Calculations on Hf2ZrN2 (space group R3m, no. 160) (at 5 GPa) with r2SCAN-L yield a density of states within about 0.2 eV of the Fermi energy of 0.320 states/eV per atom.
Calculations on Mo5Ni4 (space group I4/mmm, no. 139) with vdW-DF3-opt1 yield a density of states within about 0.2 eV of the Fermi energy of 0.891 states/eV per atom.
With HSE06, we obtain for CrIr3 (space group Pm-3m) (remark: doubtful) a net magnetic moment μ of 0.37 μB per atom.
Calculations on NaBSe2 (space group I-42d) (on the lattice of AgBSe2) with PBEsol yield a calculated energy gap of 2.63 eV.
Calculations on Zn2LaSi2 (space group P4/mmm) with PET-OMAD-S (machine-learned potential) yield a bulk elastic modulus of 83 GPa.
Calculations on Pt2Ge3Se5 (space group R-3m, no. 166) with r2SCAN yield a cell volume per atom of 19.9 Å³/atom.
With HSE06, we obtain for MgBeHg4Se6 (space group P3m1) a calculated energy gap of 0.42 eV.
Calculations on Mg3CdAg2 (space group P4/mmm, no. 123) with HSE06 yield a calculated energy gap of 0.00 eV.
With SevenNet-0 (machine-learned potential), we obtain for Pt7In3 (space group C2/m) (+1.6% uniaxial strain along [010]) a strain energy E_s of 0.885 meV atom⁻¹ and a uniaxial stress σ (positive in tension) of 1.041 GPa.
With r2SCAN, we obtain for I3F (space group Cmc21, no. 36) a hole effective mass (harmonic mean over directions) of 2.506 m_e.
Calculations on BiO2 (bismuth tetroxide) (space group C2/c, no. 15) (+3% biaxial strain in the (100) plane, other dimensions held) with PBEsol yield a hole effective mass (harmonic mean over directions) of 1.854 m_e and an average of the two in-plane principal stresses (tension taken as positive) of 5.878 GPa.
With LDA, we obtain for CoPdGe2Si2 (space group R-3m, no. 166) (on the lattice of RuPdGe2Si2) a calculated energy gap of 0.00 eV.
With HSE06+BSE, we obtain for γ-tellurium dioxide (space group P212121, no. 19) (-2% uniaxial strain along [001]) a 589 nm reflectivity of 16.47 % and an index of refraction at 589 nm of 2.366. Experiment gives unstrained TeO2 (paratellurite, P41212) a refractive index of 2.41 (single crystal).
With r2SCAN, we obtain for Zr2Ir2Al3Ga (space group Cm, no. 8) (+1% biaxial strain in the (010) plane) an a of 9.816 Å, a unit-cell edge length b of 4.138 Å, a lattice parameter c of 6.727 Å, a calculated density of 8.721 g/cm^3, a nearest-neighbor distance averaged over all atoms of 2.589 Å and a smallest first-neighbour distance of gallium of 2.563 Å.
With PBEsol+SOC, we obtain for Fe2AlB2 (space group Cmmm, no. 65) a net magnetic moment μ of 0.47 μB per atom. Experiment gives it a net moment of 0.48 μB/atom (at 2 K, by magnetometry, on a single crystal).
With BEEF-vdW, we obtain for LuGaO3 (space group Pm-3m, no. 221) a formation energy of -2.34 eV/atom.